Simulation summary

Crystal; Space group; Case; experiment; Method; Remark; Result
GaAlNP; P3m1; (11-20) surface, 8.7 Å film; -; DFT-r2SCAN; -; surface energy γ 0.39 J/m2
beta-Ga₂Se₃; Cc; -; a = 6.661, b = 11.652, c = 6.649 Å (X-ray powder diffraction, on the paper's own axes); DFT-PBE; -; "lattice parameter along the a axis 6.810 Å; lattice parameter b 11.98 Å; lattice constant c 6.774 Å; volumetric mass density 4.773 g/cc; mean nearest-neighbour (NN) spacing 2.425 Å; ∠(a, c) of the conventional cell 108.6 degrees"
tetragonal AgGaS₂(110); -; slab thickness = 6.1 Å; bulk AgGaS2 (I-42d): band gap 2.7 eV (300 K, thermal gap); HSE06@PBE; -; calculated bandgap 3.04 eV
CrBO₃; R3̄c; -; -; DFT-PBEsol; -; largest local magnetic moment (spin contribution) 2.832 Bohr magnetons
NaMoO₂(112̄0); R3̄m; slab thickness = 5.6 Å; -; DFT-PBEsol; -; "mean nearest-neighbour (NN) spacing 2.049 Å; height difference between the highest and lowest nuclei in the film 5.003 Å; minimum interatomic distance 1.950 Å"
Cu2Sb-type MnAlGe; P4/nmm; (100) surface, 9.6 Å film; -; DFT-PBEsol; -; electron work function 4.64 eV
NiCu₅; C2/m; -; -; DFT-PBE; -; N(E) within ~0.2 eV of EF 0.433 states/eV per atom
Mg3CdS4; Pm-3m; -; -; DFT (LDA); doubtful: the gap is so narrow that the bands may be inverted; directional harmonic mean hole mass ⟨1/mh*⟩⁻¹ 0.332 mₑ
WN(101̄0); P6₃mc; slab thickness = 5.0 Å; WN (phase not stated): work function 5 eV (capacitor top electrode material); RPBE; -; electron work function 4.76 eV
Al₃P₂As(112̄0); P3m1; slab thickness = 3.9 Å; -; DFT-PBEsol; -; surface energy γ 0.75 J/m2
ordered Ge₀.₅Si₀.₅O₂; P2₁/c; neutral silicon vacancy (V_Si), periodic cell with 36 atoms; -; DFT-PBEsol; -; "average outward displacement of the defect's nearest neighbors 0.105 Å; maximum host-atom displacement 0.160 Å"
hcp Pd(101̄0); P6₃/mmc; slab thickness = 11.8 Å; -; DFT (LDA); -; N(E) within ~0.2 eV of EF 2.076 states/eV per atom
MoAlB; C2/c; molybdenum-site manganese (Mn_Mo), 1 of 10 replaced; -; WC; -; "N(E) within ~0.4 eV of EF 0.290 states/eV per atom; spin polarization around the Fermi energy 16.74 %; largest local magnetic moment (spin contribution) 1.443 Bohr magnetons"
AgHF2; R-3m; (10-10) surface, 8.9 Å film; -; DFT-HSE06; -; E_vac − E_CBM 4.94 eV
rutile-type MgH₂(001); -; slab thickness = 13.5 Å; -; DFT-HSE06; -; E_vac − E_CBM 1.66 eV
Ti2NbN3; I4/mmm; neutral N vacancy (next to 4 Nb and 2 Ti), 30-atom cell, from the pure elements; -; DFT-PBE; -; formation energy E_f 1.72 eV
body-centered tetragonal In(001); -; slab thickness = 6.7 Å; In (I4/mmm): work function 4.2 eV (clean surface in vacuum); DFT-PBEsol; doubtful; electron work function 4.24 eV
Ca₃SnH₂(110); Cmcm; slab thickness = 6.9 Å; -; DFT-PBEsol; -; "height difference between the highest and lowest nuclei in the film 5.725 Å; minimum interatomic distance 2.200 Å"
ordered In₀.₅Ga₀.₅N(112̄0); R3̄m; slab thickness = 4.7 Å; -; DFT-r2SCAN; doubtful; electron work function 4.68 eV
TiGe2O6; C2; -; -; DFT-PBE; -; "volumetric mass density 3.332 g/cc; mean nearest-neighbour (NN) spacing 1.766 Å; lattice parameter along the a axis 9.639 Å; lattice parameter b 5.097 Å; lattice constant c 5.867 Å; ∠(a, c) of the conventional cell 91.50 degrees"
ScVSi₂S₂; P4mm; vanadium-site titanium (Ti_V), 1 of 4 replaced; -; DFT-PBE; -; "lattice parameter along the a axis 3.461 Å; lattice constant c 7.824 Å; mean distance between the dopant and its 9 nearest neighbours 2.638 Å; change in average atomic volume 0.969 %"
CoRu(001); Cmcm; slab thickness = 11.7 Å; -; r2SCAN+rVV10; -; net magnetic moment μ 0.84 μ_B/atom
ZrSnS₂Se₂; Pm; free-standing 2D crystal, 2L; -; PBE+D3(BJ); -; "mean nearest-neighbour (NN) spacing 2.580 Å; thickness between the outermost atoms 9.092 Å; average interlayer spacing 5.978 Å"
ordered Cd₀.₅Zn₀.₅O; P3m1; cadmium-site tin (Sn_Cd) (site 2 of 3), 1 of 12 replaced; -; DFT (LDA); -; calculated HOMO-LUMO gap 0.000 eV